Computed values

| Formula | Space group | Case | Functional | Result | lab value |
|---|---|---|---|---|---|
| PbBiFeS4 | #2 | - | DFT-r2SCAN | net magnetic moment μ 0.0 μB/atom | - |
| CsAlBr4 | #88 | - | r2SCAN+rVV10 | net magnetic moment μ 0.0 μB/atom | - |
| Hf9Re4B | P63/mmc | - | DFT-r2SCAN | net magnetic moment μ 0.0 μB/atom | - |
| TaNi3Ga2 | #164 | - | DFT-r2SCAN | bulk elastic modulus 194 GPa | - |
| SrSi2 | P-3m1 | no spin | DFT-r2SCAN | calculated density 3.39 g/cm³; atomisation energy per atom 4.13 eV per atom; DOS(EF) 0.17 per eV per atom | SrSi2 (phase not stated): density 3.35 g/cm³ (cubic) |
| Ca2RhH5 | P4/nmm | - | DFT-r2SCAN | calculated density 3.35 g/cm³; energy relative to competing phases -12 meV/atom; atomisation energy per atom 3.34 eV per atom | Ca2RhH5 (fluorite-type metal lattice, Fm-3m): density 3.4 g/cm³ |
| BiMnO2Cl | Cm | - | r2SCAN+rVV10 | calculated electronic band gap 1.1 eV | - |
| ZrCu2Zn3P4 | P2/m | - | DFT-r2SCAN | net magnetic moment μ 0.0 μB/atom | - |
| Mn4Ni4Be2P | #129 | - | r2SCAN+rVV10 | E_f -0.4 eV per atom | - |
| RbAlSiO4 | #173 | - | DFT-r2SCAN | net magnetic moment μ 0.0 μB/atom | - |
| AlB2-type CrB2 | #191 | - | DFT-r2SCAN | bulk elastic modulus 228 GPa | bulk modulus 228 GPa |
| Cs2V2ClF5 | Amm2 | - | r2SCAN+U | average volume per atom 21 Å^3/atom | - |